DFT (PBEsol) run on LiBi [R-3m] finished: volume = 23.4 Å³/atom
DFT (r2SCAN) run on Ag2O [P4_2/mnm] finished: volume = 15.8 Å³/atom; vs observed: Ag2O (Pn-3m): volume = 17.98 Å³/atom (diffraction)
vdW-DF2 run on Sr2LuFeO6 [Fm-3m] finished: volume = 13.6 Å³/atom
DFT (r2SCAN) run on Ti2InSi [P4/mmm] finished: volume = 16.6 Å³/atom
rev-vdW-DF2 run on Ge2TiSe2Te2 [C2/m] (remark: doubtful: the cell's symmetry or starting geometry may have kept it from a lower structure) finished: volume = 27.4 Å³/atom
PET-MAD-S 1.6 (machine-learned potential) run on Sn3Zn2Te5 [R-3m], P = 6 GPa finished: volume = 25.6 Å³/atom
DFT (r2SCAN) run on guanajuatite (Bi2Se3) finished: volume = 29.7 Å³/atom; vs observed: volume = 28.11 Å³/atom (diffraction)
DFT (r2SCAN) run on TaCu5 [P-62m], ε_[0001] = +1%, uniaxial finished: volume = 12.7 Å³/atom
MACE-MPA-0 (machine-learned potential) run on K4CdCl6 [R-3c], -3% isotropic strain within the (0001) plane finished: volume = 29.2 Å³/atom; vs observed: unstrained K4CdCl6 (R-3c): volume = 28.41 Å³/atom (diffraction)
SOGGA11 run on TiNiPtAl [F-43m] finished: volume = 14.5 Å³/atom
DFT (r2SCAN) run on VNiBi [P6_3/mmc] (remark: not the ground state; doubtful) finished: volume = 17.0 Å³/atom
r²SCAN-L run on Al2BN2As [P3m1] finished: volume = 12.4 Å³/atom
revTPSS run on SnSb3 [Pmm2] (remark: doubtful: it relaxed to a cell whose proportions differ from the given one's by over 8%) finished: volume = 28.6 Å³/atom
PET-OMat-S (machine-learned potential) run on CdMnSe2 [Cm], +1.6% isotropic strain within the (001) plane finished: volume = 28.2 Å³/atom
hybrid DFT (HSE06) run on MnFeGe [Pmmn], P = 8 GPa finished: volume = 13.8 Å³/atom
DFT (r2SCAN) run on In2SbAs [P-6m2] finished: volume = 25.9 Å³/atom